Experiment gives Ba2ScTaO6 (Fm-3m) a band gap of 4.66 eV (powder, diffuse reflectance). HSE gives Ba2ScTaO6 [P4/mmm] a computed min. direct gap of 2.531 eV.

Experimentally, ZnTa2O6 (Pbcn) has a band gap of 4.36 eV. vdW-DF2 predicts that trirutile ZnTa₂O₆ has a computed min. direct gap of 2.769 eV.

evGW0@r²SCAN predicts that orthorhombic CaZrO3 [Pnma] (at 8 GPa) has a computed min. direct gap of 6.188 eV.

HSE predicts that In4AlP3As2 [Imm2] has a computed min. direct gap of 1.200 eV.

r²SCAN gives LiAgCrO4 [I-4] a computed min. direct gap of 1.773 eV.

WC gives Ca₃Ga₂O₆ [I4/mmm] a computed min. direct gap of 2.480 eV.

GW (G₀W₀@PBEsol) predicts that a sheet of Ge2Bi2Se5 (+0.5% biaxial strain in its plane) has a computed min. direct gap of 0.999 eV.

HSE12s predicts that Cd₃Hg₅O₈ [P1] (P = 8 GPa) has a computed min. direct gap of 1.642 eV.